DFT results

Electrons in Ba3Sb2P (P-62m) was studied in HSE06+SOC, where its 600 K Seebeck coefficient when doped to 1e+18 carriers per cubic centimeter equals -551 μV/K, its 600 K Seebeck coefficient when doped to 1e+19 carriers per cubic centimeter equals -360 μV/K, its 600 K Seebeck coefficient when doped to 1e+20 carriers per cubic centimeter equals -186 μV/K and its 600 K Seebeck coefficient when doped to 1e+21 carriers per cubic centimeter equals -46 μV/K.
In4CdP4Se (R3m, No. 160) (at 600 kelvin) was studied in r2SCAN+rVV10, where its median heat-carrier MFP equals 40 nm, its median speed of heat-carrying phonons equals 2.1 km s⁻¹ and its median relaxation time of heat-carrying phonons equals 20 ps.
Within r²SCAN, InZr2N (R-3m, No. 166) is found to have a superconducting gap Δ of 0.13 meV, a superconducting London penetration depth of 61 nm, a superconducting coherence length of 550 nm, a renormalized Sommerfeld coefficient γ_0(1 + λ_ep) of 5.6 mJ/(K² mol of formula units), a density of states at the Fermi level for both spins of 0.41 per eV per atom and a Drude plasma energy of 3.9 eV.
Within r2SCAN+rVV10 and r2SCAN, MgCaBaSb2 (Cmc21, No. 36) is found to have a max. thickness-shear k² of 2.3 %, a largest effective e_31 of a substrate-clamped film of 0.46 C/m2 and a maximum energy harvesting figure of merit of 1.4 GPa.
D022 TaNi3 (I4/mmm) (at 600 K) was studied in r²SCAN, where its upper cut-off frequency enclosing 50% of the integrated spectral thermal conductivity κ(ω) equals 102 cm^-1 and its upper cut-off frequency enclosing 90% of the integrated spectral thermal conductivity κ(ω) equals 196 cm^-1.
MnSrSbF (P4/nmm, No. 129) was studied in r²SCAN, where its phonon cut-off frequency ν_max equals 341 cm^-1, its zone-center wavenumber ν_LO of the highest longitudinal mode equals 336 cm^-1, its mean vibrational frequency equals 156 cm^-1, its θ_D (from mean phonon frequency) equals 298 K, its largest phonon DOS gap equals 0 cm^-1 and its zero-point energy (ZPE) equals 28.9 meV/atom.
ZnPt3Ca2 (R-3m, No. 166) was studied in r²SCAN, where its electron–phonon coupling constant λ equals 0.20, its proportion of the total e-ph coupling strength λ carried by the three lowest-lying branches equals 34 %, its superconducting critical temperature T_c equals 0.00 K, its anisotropic T_c equals 0.00 K, its renormalized Sommerfeld coefficient γ_0(1 + λ_ep) equals 5.0 mJ/(K² mol of formula units) and its density of states at the Fermi level for both spins equals 0.29 per eV per atom.
Electrons in the conduction band of proustite Ag3AsS3 was studied in r2SCAN+SOC, where its 300 K Seebeck coefficient when doped to 1e+18 carriers per cubic centimeter equals -524 μV/K, its 300 K Seebeck coefficient when doped to 1e+19 carriers per cubic centimeter equals -329 μV/K, its 300 K Seebeck coefficient when doped to 1e+20 carriers per cubic centimeter equals -161 μV/K and its 300 K Seebeck coefficient when doped to 1e+21 carriers per cubic centimeter equals -57 μV/K.
Holes in Hg2Cd2ZnSe5 (I-4m2) was studied in HSE06+SOC, where its 300 K Seebeck coefficient when doped to 1e+18 carriers per cubic centimeter equals 444 μV/K, its 300 K Seebeck coefficient when doped to 1e+19 carriers per cubic centimeter equals 261 μV/K, its 300 K Seebeck coefficient when doped to 1e+20 carriers per cubic centimeter equals 124 μV/K and its 300 K Seebeck coefficient when doped to 1e+21 carriers per cubic centimeter equals 38 μV/K.
Within r2SCAN+rVV10, BaGa2Te2Se2 (Cccm) (remark: without LO-TO splitting) is found to have a maximum zone-center phonon frequency (no LO-TO splitting) of 265 cm^-1.
Within r2SCAN+SOC, hole-type charge carriers in AgYSrS3 (C2/m, No. 12) is found to have a 900 K Seebeck coefficient when doped to 1e+18 carriers per cubic centimeter of 609 μV/K, a 900 K Seebeck coefficient when doped to 1e+19 carriers per cubic centimeter of 418 μV/K, a 900 K Seebeck coefficient when doped to 1e+20 carriers per cubic centimeter of 220 μV/K and a 900 K Seebeck coefficient when doped to 1e+21 carriers per cubic centimeter of 44 μV/K.
Within r2SCAN+U, Li2FeSiO4 (Pmn21) is found to have a volume of 10.3 Å^3/atom. Experiment gives it a volume of 10.44 Å³/atom (diffraction).
SrCuScSe3 (P21/m) was studied in HSE06+SOC, where its ratio of electrical conductivity to relaxation time along the highest-conductivity axis at 600 K without doping equals 7.4e-05 ×10¹⁸ per Ω m s, its ratio of electrical conductivity to relaxation time along the highest-conductivity axis at 900 K without doping equals 0.0074 ×10¹⁸ per Ω m s, its second-largest principal value of intrinsic σ/τ at 600 K equals 3.1e-05 ×10¹⁸ per Ω m s, its second-largest principal value of intrinsic σ/τ at 900 K equals 0.0031 ×10¹⁸ per Ω m s, its undoped electrical conductivity over relaxation time along the third principal axis at 600 K equals 3.4e-06 ×10¹⁸ per Ω m s and its undoped electrical conductivity over relaxation time along the third principal axis at 900 K equals 0.00032 ×10¹⁸ per Ω m s.
Electrons in the conduction band of half-Heusler ZnLiAs was studied in r2SCAN+SOC, where its 900 K Seebeck coefficient when doped to 1e+18 carriers per cubic centimeter equals -476 μV/K, its 900 K Seebeck coefficient when doped to 1e+19 carriers per cubic centimeter equals -302 μV/K and its 900 K Seebeck coefficient when doped to 1e+20 carriers per cubic centimeter equals -182 μV/K.
Within r2SCAN+SOC, electrons in Ga2SbP (P-4m2) (remark: The undoped crystal's own electrons and holes change the coefficient by 10 μV/K or more up to 10¹⁸ per cm³ at 600 K and up to 10¹⁹ at 900 K, and the second set's often at heavier doping and lower temperature too. Those values hang on the gap, and on giving electrons and holes the same relaxation time. r2SCAN usually makes a gap too narrow. HSE06 gives these bands a gap of 0.68 eV) is found to have a 300 K Seebeck coefficient when doped to 1e+18 carriers per cubic centimeter of -274 μV/K, a 300 K Seebeck coefficient when doped to 1e+19 carriers per cubic centimeter of -148 μV/K and a 300 K Seebeck coefficient when doped to 1e+20 carriers per cubic centimeter of -56 μV/K.
Sr3Ga3Ge2NbO14 (P321, No. 150) was studied in r²SCAN, where its volume equals 13.6 Å^3/atom.
CrNaCs2F6 (R-3m, No. 166) (at 300 kelvin) was studied in r2SCAN+U, where its intragranular κ_lat along the a axis (grain size 100 nm) equals 1.1 W/(m·K), its b-axis lattice thermal conductivity of a single 100 nm grain equals 1.1 W/(m·K) and its grain-interior phonon thermal conductivity parallel to c at 100 nm grain size equals 0.93 W/(m·K).
SnPdTb (Pnma, No. 62) was studied in r²SCAN, where its temperature coefficient of resistivity at room temperature equals 0.34 % per K, its volume resistivity at 77 K equals 8.6 micro-ohm cm, its resistivity of a 8 nm nanowire along the most favorable of the three axes at room temperature equals 46 micro-ohm cm, its electronic mean free path λ at room temperature weighted by contribution to the current equals 5.4 nm, its Drude relaxation time at room temperature equals 8.6 fs and its carrier thermal conductivity at room temperature according to the Wiedemann–Franz law equals 18 W/(m·K).
FeSbO2F2 (C2/c) was studied in r2SCAN+U, where its root mean square displacement (RMSD) of Fe along the crystallographic a axis at 298 K equals 0.066 Å, its b-axis RMS displacement of Fe at 298 K equals 0.072 Å, its square root of the c-axis mean-square displacement (MSD) of Fe at 298 K equals 0.070 Å, its root mean square displacement (RMSD) of Sb along the crystallographic a axis at 298 K equals 0.075 Å, its b-axis RMS displacement of Sb at 298 K equals 0.076 Å and its square root of the c-axis mean-square displacement (MSD) of Sb at 298 K equals 0.083 Å.
Within r²SCAN, TaInMg2N4 (I-42m, No. 121) (remark: signs depend on the cell's orientation) is found to have a piezoelectric tensor component e14 of -0.34 C/m2 and a piezoelectric tensor component e36 of -0.42 C/m2.
Within r²SCAN, KHSiO3 (Cmce, No. 64) (remark: has imaginary modes; without LO-TO splitting) is found to have a maximum zone-center phonon frequency (no LO-TO splitting) of 2791 cm^-1.
Within r²SCAN, ordered ZnSn0.5Ge0.5As2 (I-4, No. 82) (at 300 kelvin) is found to have a percentage ratio of third-order to harmonic forces under classical thermal sampling of 17, a four-phonon scattering as a percentage of all scattering of heat-carrying phonons of 8 and a coherence contribution to lattice thermal conductivity in percent of 1.
Within r²SCAN, La8O8Te3Se (P4/mmm, No. 123) is found to have an average vibrational frequency of the lanthanum atoms of 133 cm^-1, an average vibrational frequency of the oxygen atoms of 368 cm^-1, an average vibrational frequency of the tellurium atoms of 83 cm^-1 and an average vibrational frequency of the selenium atoms of 88 cm^-1.
VCrY2O8 (F222, No. 22) was studied in r2SCAN+U, where its average second-order on-site IFC of Y atoms equals 206 N/m, its average second-order on-site IFC of Cr atoms equals 732 N/m, its average second-order on-site IFC of V atoms equals 817 N/m and its average second-order on-site IFC of O atoms equals 241 N/m.